Calculated properties

We ran DFT (LDA) on a (010) slab of monoclinic InCuY4 (space group No. 11) (10.4 Å slab) and found that its mean density of states in a window of roughly ±0.2 eV centred on E_F is 1.297 states/eV per atom.
We ran DFT-PBEsol on monoclinic B24C5As (space group No. 8) (dopants far apart) and found that its pair association energy (negative favors association) is -0.372 eV.
We ran DFT-PBEsol on a (110) slab of cubic InAgPdRh (space group No. 216) (9.0 Å slab) and found that its surface energy is 1.47 J/m^2.
When cubic VNbRbCsN4 (space group No. 216) is calculated with BEEF-vdW, the G_VRH is 35.06 GPa, the polycrystalline Young's modulus (Hill) is 93.85 GPa, the elastic stiffness constant C11 is 126.3 GPa, the elastic stiffness constant C12 is 82.06 GPa, the elastic stiffness constant C44 is 47.78 GPa and the max. Γ phonon freq. (computed cell) is 1022 cm⁻¹.
When Ga2Te5 (space group I4/m) is calculated with hybrid DFT (HSE06), the cell parameter a is 8.123 Å and the unit-cell parameter c is 6.920 Å. As measured, it has a = 7.913, c = 6.848 Å (X-ray diffraction).
We ran MS-PBEl on a neutral Ge monovacancy (site 1 of 5) in monoclinic SnGe5Se3Te3 (space group No. 8) (36-site supercell, all Δμ = 0 relative to the elemental phases) (remark: doubtful: it includes the strain energy of another functional's geometry) and found that its defect formation enthalpy ΔH_f is 0.54 eV.
When tetragonal In3Pd12Pt (space group No. 123) is calculated with mBEEF, the mean density of states in a window of roughly ±0.4 eV centred on E_F is 0.872 states/eV per atom.
When rhombohedral CrSb3S8 (space group No. 166) is calculated with rev-vdW-DF2, the magnetic moment is 0.12 μB per atom.
When Nb4Pd3Pt9 (space group Cm) is calculated with DFT (r2SCAN), the mean Pt–neighbor distance (12 nearest neighbors) is 2.804 Å and the mean Pd–neighbor distance (12 nearest neighbors) is 2.808 Å.
We ran r²SCAN+SOC on a neutral Mg-on-Ca antisite in orthorhombic RhMg4Ca (space group No. 51) (24-site supercell, all Δμ = 0 relative to the elemental phases) (remark: doubtful: it includes the strain energy of another functional's geometry) and found that its defect formation enthalpy ΔH_f is 0.78 eV.
When a (100) slab of monoclinic AuLaO3 (space group No. 11) (3.8 Å slab) is calculated with HSEsol, the computed energy band gap is 3.31 eV.
We ran DFT-PBEsol on a (100) slab of tetragonal SnScY (space group No. 129) (10.9 Å slab) and found that its surface energy is 1.36 J/m^2.
When a neutral Ca-on-Pb antisite in monoclinic PbCaSr2Se4 (space group No. 10) (32-site supercell, all Δμ = 0 relative to the elemental phases) is calculated with MACE-MPA-0 (machine-learned potential), the defect formation enthalpy ΔH_f is -2.98 eV.
We ran DFT (r2SCAN) on NaCl-type MnN (remark: not the ground state) and found that its mean density of states in a window of roughly ±0.4 eV centred on E_F is 0.393 states/eV per atom, its spin polarization near the Fermi level is 42.83 % and its largest atomic spin magnetic moment is 3.471 μ_B. In the lab, MnN (θ, tetragonally distorted rocksalt, I4/mmm) shows an ordered moment of 3.3 μB (for Mn, 298 K, neutron powder diffraction).
When monoclinic RuKO3 (space group No. 14) is calculated with hybrid DFT (HSE06), the cell parameter a is 7.270 Å, the cell parameter along the b axis is 5.448 Å, the unit-cell parameter c is 11.58 Å, the ρ is 3.096 g/cm^3, the mean nearest-neighbour distance is 1.956 Å and the β (conventional cell) is 118.3 degrees.
We ran DFT (r2SCAN) on substitutional La on the Sc site in cubic ZnNiRuSc (space group No. 216) (1 out of 8) and found that its cell parameter a is 6.130 Å, its ⟨d_NN⟩ (dopant site, 8-fold coordination) is 2.688 Å and its ΔV/V (per-atom volumes) is 2.073 %.
When substitutional Ir on the Co site (site 2 of 4) in hexagonal Pd2Co3 (space group No. 187) (5.56% Ir-doped) is calculated with DFT-PBEsol, the mean density of states in a window of roughly ±0.4 eV centred on E_F is 1.140 states/eV per atom, the spin polarization near the Fermi level is -43.96 %, the total magnetic moment per cell is 33.48 μ_B and the largest atomic spin magnetic moment is 2.027 μ_B.
When monoclinic Al2Ag2STe3 (space group No. 5) is calculated with DFT (LDA), the m_h* (harmonic average over directions) is 0.313 m0.
When substitutional Bi on the As site (4-fold site) in tetragonal Pd4La2As3Te (space group No. 115) (16.7% Bi-doped) is calculated with DFT (r2SCAN), the mean density of states in a window of roughly ±0.4 eV centred on E_F is 0.437 states/eV per atom.
We ran PET-OMat-S (machine-learned potential) on rhombohedral ZnNiBe6 (space group No. 166) and found that its elastic stiffness constant C44 is 61.52 GPa, its Poisson's ratio ν_H in the Hill approximation is 0.303, its aggregate compressional wave velocity V_P is 7.103 km/s, its S-wave velocity of the polycrystalline material is 3.773 km/s and its θ_D from the mean sound velocity is 604.7 K.
We ran DFT (r2SCAN) on monoclinic HfTeSCl2 (space group No. 8) and found that its m_e* is 0.46 m0.
We ran DFT-PBEsol on a (110) slab of rutile MoO2 (13.1 Å slab) (remark: doubtful) and found that its surface energy is 0.89 J/m^2.
When a neutral As monovacancy (site 1 of 3) in trigonal AlGa5As6 (space group No. 157) (36-site supercell, all Δμ = 0 relative to the elemental phases) is calculated with SOGGA (remark: doubtful: it includes the strain energy of another functional's geometry), the defect formation enthalpy ΔH_f is 3.23 eV.
When a (11-20) slab of trigonal Nb3ZrCN3 (space group No. 156) (6.1 Å slab) is calculated with MS-B86bl, the mean density of states in a window of roughly ±0.2 eV centred on E_F is 0.599 states/eV per atom.
When orthorhombic Co5MoTi6 (space group No. 65) is calculated with vdW-DF-C09 (remark: doubtful: it includes the strain energy of another functional's geometry), the formation energy from the elements is -0.41 eV atom⁻¹.
We ran DFT-PBEsol on a (100) slab of tetragonal BeCN2 (space group No. 119) (11.8 Å slab) and found that its E_vac − E_VBM is 6.10 eV.
When the (0001) surface of Ag8Cu (space group R-3) (6.9 Å film) is calculated with hybrid DFT (HSE06) (remark: doubtful), the work function is 4.38 eV.
When a neutral Sc-on-Zr antisite in tetragonal InZr2ScN (space group No. 123) (30 atoms per supercell) is calculated with DFT-PBEsol, the mean density of states in a window of roughly ±0.4 eV centred on E_F is 0.613 states/eV per atom.
We ran DFT-PBEsol on monoclinic TaVC2 (space group No. 12) and found that its θ_D from the mean sound velocity is 689.2 K.
We ran MS-PBEl on Rb2PdSSe (space group Cmc21) (remark: doubtful) and found that its m_h* (harmonic average over directions) is 1.472 m0.
We ran HSEsol on the (001) surface of MgCu4P2 (space group P42/mnm) (3.7 Å film) and found that its E_vac − E_VBM is 4.74 eV.
When orthorhombic Mo2WTa3 (space group No. 65) is calculated with DFT-PBEsol, the compression modulus is 249 GPa.